First-principles data

Task: estimate the DFT-HSE06 result for the (11-1) surface of beta-TaON in P21/c (ending in O over N, from the bulk band edges).
Answer: ionization potential 7.34 eV

Q: What does DFT-r2SCAN give for the (110) facet of Sr2PdO3 in Immm (outermost layer O, subsurface Sr2PdO2, from the bulk band edges)?
A: The ionization potential is 5.05 eV.

Q: What does DFT-r2SCAN give for the (110) facet of Ca2SiF8 in C2/m (outermost layer F, subsurface Ca, from the bulk band edges)?
A: The ionization potential is 7.64 eV.

Q: What does DFT-HSE06 give for the (11-20) facet of Sr3MnSi2O8 in P-3m1 (outermost layer 2 O, subsurface Sr3MnSi2O4, from the bulk band edges)?
A: The ionization potential is 6.02 eV.

Q: What does r2SCAN+rVV10 give for the (100) facet of Rb2CuBr2Cl2 in Cmce (outermost layer Br, subsurface Rb, from the bulk band edges)?
A: The ionization potential is 5.34 eV.

Q: What does DFT-HSE06 give for the (10-14) facet of RbLuS2 in R-3m (outermost layer S, subsurface RbLu, from the bulk band edges)?
A: The ionization potential is 5.09 eV.

Q: What does DFT-r2SCAN give for the (100) facet of Mg6SnO8 in Fm-3m (outermost layer O, subsurface Mg4O2, from the bulk band edges)?
A: The ionization potential is 5.87 eV.

Experiment gives SnS2 (P-3m1) an ionisation energy of 6.54 eV.
Q: What does r2SCAN+rVV10 give for the (0001) facet of SnS2 in R-3m (outermost layer S, subsurface Sn, from the bulk band edges)?
A: The ionization potential is 6.96 eV.

Q: What does DFT-r2SCAN give for the (101) facet of BeZnSn2As4 in I-42m (outermost layer half a layer of Zn, subsurface As, from the bulk band edges)?
A: The ionization potential is 4.91 eV.

Task: estimate the DFT-r2SCAN result for the (101) facet of LaCuOS in P4/nmm (outermost layer S, subsurface CuO, from the bulk band edges).
Answer: ionization potential 4.46 eV

Task: estimate the DFT-HSE06 result for the (10-2) facet of Cs2Cr(SO4)2·6H2O in P2_1/c (outermost layer 2 H, subsurface O, from the bulk band edges).
Answer: ionization potential 4.28 eV

Q: What does r2SCAN+rVV10 give for the (100) facet of Zn2Sn2SbP3 in C2 (outermost layer half a layer of SbP, subsurface Sn, from the bulk band edges)?
A: The ionization potential is 5.03 eV.

Task: estimate the DFT-HSE06 result for the (10-1) facet of C8H11NO7 in P-1 (outermost layer H, subsurface H2O, from the bulk band edges).
Answer: ionization potential 5.76 eV

Q: What does DFT-r2SCAN give for the (001) facet of monoclinic NaSbS2 in C2/c (outermost layer NaSbS2, subsurface NaSbS2, from the bulk band edges)?
A: The ionization potential is 4.77 eV.

Q: What does DFT-HSE06 give for the (100) surface of brannerite-type ZnV2O6 in C2/m (ending in half a plane of Zn over O, from the bulk band edges)?
A: The ionization potential is 8.40 eV.

Q: What does DFT-HSE06 give for the (001) facet of TiWO4 in P2/m (outermost layer O, subsurface Ti, O, O, Ti, O, O and W, from the bulk band edges)?
A: The ionization potential is 5.74 eV.

Task: estimate the DFT-HSE06 result for the (110) surface of Ba4HfTi3O12 in I4mm (ending in half a plane of O over Ba2HfTiO2, from the bulk band edges).
Answer: ionization potential 7.60 eV

Task: estimate the r2SCAN+U result for the (001) surface of Sr3ZnCoO6 in C2/c (ending in Sr over O, from the bulk band edges).
Answer: ionization potential 4.20 eV

Task: estimate the DFT-HSE06 result for the (010) surface of La3SbS6 in Cmc21 (ending in Sb over 2 S, S and 3 La, from the bulk band edges).
Answer: ionization potential 5.70 eV

Q: What does DFT-r2SCAN give for the (110) facet of BaHo2PdO5 in P4/mbm (outermost layer half a layer of Ba2O2, subsurface Ho, from the bulk band edges) (remark: 4f levels left out)?
A: The ionization potential is 3.28 eV.

Task: estimate the DFT-HSE06 result for the (11-1) facet of Cu2ZnSiTe3S in Cm (outermost layer half a layer of Zn, subsurface S, from the bulk band edges).
Answer: ionization potential 5.62 eV

Experimentally, GaSe (phase not stated) has an ionisation energy of 5.4 eV.
Q: What does r2SCAN+rVV10 give for the (0001) facet of β-GaSe in P6_3/mmc (outermost layer Se, subsurface Ga, from the bulk band edges)?
A: The ionization potential is 5.31 eV.

Q: What does DFT-HSE06 give for the (101) facet of Rb2HgSnTe4 in I-42m (outermost layer half a layer of RbSn, subsurface Te, from the bulk band edges)?
A: The ionization potential is 4.86 eV.

Q: What does DFT-HSE06 give for the (100) facet of LiH2AsO4 in Pna2_1 (outermost layer H (out of LiH2), subsurface O, O, As, 2 O, LiH2, LiH (out of LiH2) and O, from the bulk band edges)?
A: The ionization potential is 8.80 eV.

Task: estimate the DFT-HSE06 result for the (210) facet of cubic SrHfO3 (outermost layer half a layer of SrO, subsurface HfO2, from the bulk band edges).
Answer: ionization potential 5.40 eV

Task: estimate the DFT-HSE06 result for the (001) surface of Ca2Sn3O8 in C2/m (ending in O over O and 2 Sn, from the bulk band edges).
Answer: ionization potential 8.22 eV

Task: estimate the r2SCAN+rVV10 result for the (0001) facet of HfSe2 in R-3m (outermost layer Se, subsurface Hf, from the bulk band edges).
Answer: ionization potential 5.86 eV

Experiment gives CaF2 (Fm-3m) an ionisation energy of 11.96 eV (printed as work function, counted from valence band top).
Q: What does DFT-r2SCAN give for the (110) surface of CaF2 in Fm-3m (ending in half a plane of CaF2 over CaF2, from the bulk band edges)?
A: The ionization potential is 7.83 eV.

In the lab, SrSnO3 (Pnma) shows an ionisation energy of 8.024 eV (film, 11 nm, in situ UPS).
Q: What does DFT-HSE06 give for the (001) facet of tetragonal SrSnO3 (outermost layer SnO2, subsurface SrO, from the bulk band edges)?
A: The ionization potential is 6.61 eV.

Task: estimate the DFT-HSE06 result for the (10-10) facet of langasite-type La3Ga5HfO14 (outermost layer O, subsurface GaO, from the bulk band edges).
Answer: ionization potential 7.65 eV

Task: estimate the DFT-r2SCAN result for the (001) facet of Zn3Ta2O8 in C2/c (outermost layer half a layer of Zn, subsurface 2 O, from the bulk band edges).
Answer: ionization potential 7.11 eV

Q: What does DFT-r2SCAN give for the (11-3) facet of NaPr2OsO6 in P2_1/c (outermost layer O, subsurface 2 O, from the bulk band edges) (remark: 4f levels left out)?
A: The ionization potential is 4.89 eV.